Calculated properties

orthorhombic SiGe in #44 by PBEsol => volume 21.4 Å³ per atom
orthorhombic ditantalum pentoxide in #65 by LDA => volume 13.4 Å³ per atom [observed: Ta2O5 (Pmmm): volume = 12.73 Å³/atom (diffraction)]
wurtzite gallium monophosphide by MACE-MPA-0+D3(BJ) (machine-learned potential) => volume 20.3 Å³ per atom [observed: GaP (F-43m): volume = 20.24 Å³/atom (diffraction)]
TiVSi4 in F222, (110) surface, 6.1 Å film by PBE => mean nearest-neighbour distance 2.443 Å, film thickness (nucleus to nucleus) 5.378 Å, minimum atomic pair distance r_min 2.382 Å
monoclinic ZnCdO2 in #8 by PBE => volume 14.6 Å³ per atom
monoclinic CSi2 in #12, (010) surface plane, 4.8 Å thick film by PBE => mean density of states in a window of roughly ±0.2 eV centred on E_F 0.377 states/eV per atom
FeNi3, film with its surfaces parallel to the (111) planes, ca. 10 Å thick by PBEsol => work function Φ 5.17 eV
WPdSi in Pnma, (010) surface, 3.6 Å film by PBE => mean density of states in a window of roughly ±0.2 eV centred on E_F 0.526 states/eV per atom
trigonal AlBN2 in #156 by PBE => unit-cell edge length a 2.863 Å, cell length c 9.410 Å, mass per unit volume 3.272 g cm⁻³, mean nearest-neighbour distance 1.666 Å, minimum atomic pair distance r_min 1.521 Å
orthorhombic NiPtCo2Fe2 in #38, (010) surface plane, 3.6 Å thick film by r2SCAN => net magnetic moment μ 1.90 μB/atom
B2 PdMn in #221 by r2SCAN (remark: not the ground state; doubtful) => ⟨v_F⟩ 5.513 10⁵ m/s
tetragonal hafnium zirconate in #88, (110) surface plane, 5.4 Å thick film by PBEsol => mean nearest-neighbour distance 2.054 Å, film thickness (nucleus to nucleus) 4.633 Å, minimum atomic pair distance r_min 1.958 Å
monoclinic ZrHfN2 in #12, (010) surface plane, 7.9 Å thick film by PBE => work function Φ 3.86 eV
monoclinic InSc7N8 in #12, hafnium incorporated on the scandium sublattice (HfSc) (site 4 of 4), site fraction 1/21 by PET-MAD-S 1.6 (machine-learned potential) => substitution energy E_sub -0.22 eV
MoP2 in Cmc21, (010) surface, 16.7 Å film by PBEsol => work function Φ 4.84 eV
rhombohedral AlCd in #166, (10-10) surface plane, 6.0 Å thick film by PBEsol+D3(BJ) (remark: doubtful) => mean density of states in a window of roughly ±0.2 eV centred on E_F 0.500 states/eV per atom